First-principles data

| Formula | Symmetry | Case | Functional | Remark | Result | expt. |
|---|---|---|---|---|---|---|
| Ti$_4$CN$_3$(110) slab | P4/mmm | 8.5 Å thick | GGA-PBE | - | surface energy per unit area 1.30 J/m^2 | - |
| cadmium dichloride | P-4m2 | 2D slab, 2-layer slab | HSE06@PBE | - | theoretical energy gap 4.65 eV | bulk CdCl2 (R-3m): band gap = 6.4 eV (single crystal, near-normal-incidence reflectance) |
| AuYGe(11-20) slab | P6$_3$mc | 8.9 Å thick | GGA-PBE | - | ionisation energy 3.80 eV | - |
| EuS | Fm-3m | - | PW91 | doubtful | DOS near E$_F$ (about ±0.4 eV) 0.853 states/eV per atom; spin polarisation of the electronic states near the Fermi level 80.52 % | - |